DFT results

HSE06+D3 run on B1 cadmium monosulfide finished: calculated band gap = 1.25 eV [lab value: CdS (P63mc): band gap 2.42 eV]
HSE06 run on trigonal Pb3SnSe3I2 (P3m1, no. 156) finished: calculated band gap = 1.08 eV